According to HSE, manganese orthogermanate (I-42d) has a net magnetic moment μ of 0.00 μB per atom.

At the HSE level, CuMg4V2O10 (C2/m) shows a mass per unit volume of 3.81 g cm⁻³ and an energy relative to competing phases of 78 meV/atom.

At the r²SCAN level, GaNbO2 (P21) shows an atomic volume of 14.4 Å^3/atom.

According to r²SCAN, LiLa2Cr3O6(CO3)2 (P-1) (remark: the magnetic order is undecided) has a net magnetic moment μ of 0.00 μB per atom.

At the HSE level, MnGeO4 (Pmma) shows a theoretical smallest direct gap of 1.93 eV.

At the r²SCAN level, CsK2LiGe2Si2 (Pnma) shows a net magnetic moment μ of 0.00 μB per atom.

According to r²SCAN, AlIr(OH)6 (P21) has a net magnetic moment μ of 0.00 μB per atom.

According to r²SCAN, BaY2TiO6 (Cmc21) has a net magnetic moment μ of 0.00 μB per atom.

At the r²SCAN level, B5C36N5 (P3m1) shows a mass per unit volume of 2.18 g cm⁻³, an energy relative to competing phases of 4 meV/atom, an E_coh per atom of 7.45 eV atom⁻¹ and a DOS at the Fermi level of 0.00 per eV per atom.

According to r2SCAN+rVV10, hafnium disulfide (P63mc) has a mass per unit volume of 5.93 g cm⁻³ and an E_coh per atom of 6.08 eV atom⁻¹. When HfS2 (hexagonal, P-3m1) is measured, the density is 6 g/cm³.

According to r2SCAN+U+rVV10, ordered MnSn0.5Si0.5O3 (I41/acd) has a mass per unit volume of 5.14 g cm⁻³ and an energy relative to competing phases of 43 meV/atom.

At the r²SCAN level, Zr8CoPd8Pb7Bi (R3m) shows a shear modulus of 47 GPa and a Young modulus of 125 GPa.

At the r²SCAN level, BiCuO2F (P4mm) shows a heat of formation of -1.41 eV atom⁻¹.

At the r²SCAN level, Hf2NbFe (Amm2) shows a mass per unit volume of 11.36 g cm⁻³, an energy relative to competing phases of 71 meV/atom, an E_coh per atom of 5.98 eV atom⁻¹ and a DOS at the Fermi level of 0.82 per eV per atom.

At the DFT (HSE06) level, Ni3Fe2GeO8 (R-3m) (start: HSE06) shows a HSE06 starting-point band gap for G0W0 of 3.07 eV.

At the r²SCAN level, CdPo (P42/mnm) shows an atomic volume of 40.5 Å^3/atom. When CdPo (F-43m) is measured, the volume is 37.01 Å³/atom (diffraction).

According to r2SCAN+rVV10, HfC2O5 (P-1) has a mass per unit volume of 4.79 g cm⁻³, an energy relative to competing phases of 103 meV/atom, an E_coh per atom of 6.67 eV atom⁻¹ and a DOS at the Fermi level of 0.01 per eV per atom.

At the r²SCAN level, YTi4N5 (P-1) shows a heat of formation of -1.84 eV atom⁻¹.

At the derived from diffusion Monte Carlo on cohesion (with LDA's fixed nodes) and from the RPA on formation and cohesion (on r2SCAN's orbitals) level, beryllium selenide (P63/mmc) shows a cohesive energy missed by the RPA of 0.10 eV atom⁻¹.

At the r²SCAN level, SrTa2H6 (Fd-3m) shows a mass per unit volume of 8.43 g cm⁻³, an energy relative to competing phases of 20 meV/atom, an E_coh per atom of 3.87 eV atom⁻¹ and a DOS at the Fermi level of 0.28 per eV per atom.

At the r²SCAN level, Co4Ni4Pd (I4/mmm) shows an energy relative to competing phases of 50 meV/atom.

According to r²SCAN, TaSiN3 (Pc) has a mass per unit volume of 7.10 g cm⁻³, an energy relative to competing phases of 100 meV/atom and an E_coh per atom of 6.58 eV atom⁻¹.

According to r2SCAN+rVV10, Ba2Ag2PbBi2Mg2Te6 (R-3m) has a theoretical bandgap of 0.00 eV.

At the r2SCAN+U level, Cu2HfF8 (I422) shows a net magnetic moment μ of 0.00 μB per atom.